We ran r2SCAN+SOC on In6AsP2Sb3 (C2/m, no. 12) and found that its heat of formation is -0.08 eV/atom.
We ran r2SCAN+D3(BJ)-ATM on Ca2BrF3 (Pn-3m) and found that its heat of formation is -3.42 eV/atom.
When Zn4Si (I4/m, no. 87) is calculated with BLYP, the heat of formation is 0.23 eV/atom.
When Pt3Mg (Pm-3m) is measured, the formation enthalpy is -178 kJ/mol (powder, 298 K, solution calorimetry in tin). When Pt3Mg (Pm-3m) is calculated with rSCAN, the heat of formation is -0.61 eV/atom.
As measured, BaSi (Cmcm) has a formation enthalpy of -100 kJ/mol (give or take 0.03, by Knudsen effusion). When BaSi (Pnma) is calculated with HSE06 (remark: doubtful: it includes the strain energy of another functional's geometry), the heat of formation is -0.47 eV/atom.
When zinc germanate (I-42m, no. 121) is calculated with PBEsol, the heat of formation is -1.57 eV/atom.
When PtPdTi6 (Pm-3, no. 200) is calculated with optB86b-vdW, the heat of formation is -0.51 eV/atom.
When Zn3Hg3SeS3Te2 (Cm, no. 8) is calculated with PET-OMat-S (machine-learned potential), the heat of formation is -0.36 eV/atom.
We ran r2SCAN on Zn2GaZr (I4/mmm, no. 139) and found that its heat of formation is -0.24 eV/atom.
We ran MS1 on Y2ZnNi3 (R-3m) and found that its heat of formation is -0.35 eV/atom.
When Al3Cu2La (P6/mmm, no. 191) is calculated with r2SCAN, the heat of formation is -0.49 eV/atom.
When V3NbTi2N6 (R3, no. 146) is calculated with PBEsol, the heat of formation is -1.33 eV/atom.
When YRbF4 (P4/mmm, no. 123) is calculated with LDA, the heat of formation is -3.94 eV/atom.
When SnMg4Se2Te3 (R3m, no. 160) is calculated with PBEsol, the heat of formation is -0.84 eV/atom.
We ran r2SCAN on orthorhombic copper zinc silicon selenide and found that its heat of formation is -0.49 eV/atom.
When Ni6SiGa (P4/mmm, no. 123) is calculated with TM, the heat of formation is -0.45 eV/atom.